Calculated properties

crystal; space group; system; method; remark; result; experiment
IrRhPt4Al4; C2/m; -; HSE06 hybrid DFT; -; "D(E) averaged from about 0.4 eV below to about 0.4 eV above EF 0.187 states/eV per atom; ω_max(Γ) of the simulation cell 407.5 cm⁻¹; energy relative to the composition-weighted average of RhPt2Al2 and IrPt2Al2 in their P-3m1 forms 0.253 meV/atom"; -
yttrium copper telluride YCu5Te; No. 123; on the lattice of YPd5Te; HSE06 hybrid DFT; -; theoretical energy gap 0.00 eV; -
CoRu7; Fm-3m; -; PBEsol+DMFT; -; theoretical energy gap 0.00 eV; -
cubic Laves phase NbCr2; -; +1% biaxial strain in the (001) plane; DFT (PBEsol); -; "D(E) averaged from about 0.2 eV below to about 0.2 eV above EF 1.153 states/eV per atom; strain energy Es 2.111 meV/atom; avg. in-plane stress (+ = tension) 2.451 GPa"; -
ScCu3Ga2O6; P-3m1; on the lattice of ScCu3In2O6; evGW0@r2SCAN; -; theoretical smallest direct gap 2.412 eV; -
In6GaP2As5; No. 160; -; r2SCAN meta-GGA; -; "cell length a 4.234 Å; unit cell dimension c 72.80 Å; theoretical density 5.268 g/cm³; mean nearest-neighbour (NN) spacing 2.572 Å"; -
NbIr intermetallic; No. 11; -; PET-OMAD-S (machine-learned potential); -; formation energy per atom -0.53 eV per atom; -
cesium titanium selenide Cs2TiSe3; No. 63; -1% biaxial strain in the (010) plane; HSE06 hybrid DFT; -; "longest Se–neighbour distance in the first coordination sphere 2.518 Å; relative change in the (010) interplanar spacing 0.757 %"; -
Ga4Al3NAs6; No. 160; -; DFT (PBEsol); -; lowest optical phonon frequency at Γ (imaginary shown as negative) 31.00 cm⁻¹; -
thallium zirconium fluoride Tl2ZrF6; No. 164; at 2.5 GPa; SOGGA; -; "lowest optical phonon frequency at Γ (imaginary shown as negative) 45.74 cm⁻¹; average electronic part of the relative permittivity 3.284; n_avg (long-wavelength limit, mean over directions) 1.812; optical anisotropy Δn (ne − no) -0.047"; -
MgLa2Y intermetallic; No. 99; +1.6% biaxial strain in the (001) plane; HSE06 hybrid DFT; without LO-TO splitting; top zone-centre optical mode 212 cm⁻¹; -
WMoSn intermetallic; No. 139; at 1.5 GPa; HSE06 hybrid DFT; -; lowest optical phonon frequency at Γ (imaginary shown as negative) 66.45 cm⁻¹; -
Zr4P2Se3S; No. 6; -; HSE03+SOC; -; theoretical energy gap 0.00 eV; -
Sn4ZrS9Te; No. 156; -; HSE06+D3(BJ); -; incompressibility 41 GPa; -
InSb3SSe5; No. 8; -; r2SCAN+D3(BJ); -; "harmonic average of the effective mass of holes over crystal directions 0.419 m₀; ω_max(Γ) of the simulation cell 225.6 cm⁻¹"; -
γ-TeO2; -; +3% shear strain between [010] and [001]; N12; -; theoretical smallest direct gap 3.317 eV; unstrained TeO2 (alpha-TeO2 (paratellurite), P41212): smallest direct gap = 3.79 eV (powder, diffuse reflectance spectroscopy)
HfTiSe4; Pmn21; -; PET-OMat-S (machine-learned potential); -; formation energy per atom -1.05 eV per atom; -
ZrSe2I2; C2/m; -; optB88-vdW; doubtful: it includes the strain energy of another functional's geometry; formation energy per atom -1.12 eV per atom; -
indium aluminum antimonide In5Al2Sb7; No. 160; -; r2SCAN meta-GGA; -; "lowest optical phonon frequency at Γ (imaginary shown as negative) 22.20 cm⁻¹; directionally averaged lattice thermal conductivity κL at 300 K 11.45 W/m·K; 300 K lattice thermal conductivity (LTC) transverse to the c axis 12.81 W/m·K; c-axis κ_lat at 300 K 8.727 W/m·K; direction-averaged lattice contribution to the thermal conductivity at 300 K with every element isotopically pure 11.54 W/m·K"; -
sodium iridium selenide NaIrSe2; No. 160; -; DFT (PBEsol); without LO-TO splitting; top zone-centre optical mode 222 cm⁻¹; -
SnSSe; No. 9; -; MS1; -; formation energy per atom -0.33 eV per atom; -
hafnium silicide HfSi; No. 63; -; WC; doubtful: it includes the strain energy of another functional's geometry; formation energy per atom -0.87 eV per atom; HfSi (Pnma): formation enthalpy = -142 kJ/mol (298 K)
Ta4C2PS; P-6m2; on the lattice of V4C2PS; DFT (PBEsol); -; theoretical energy gap 0.00 eV; -
TbSCl; P4/nmm; -; r2SCAN meta-GGA; -; formation energy per atom -2.29 eV per atom; -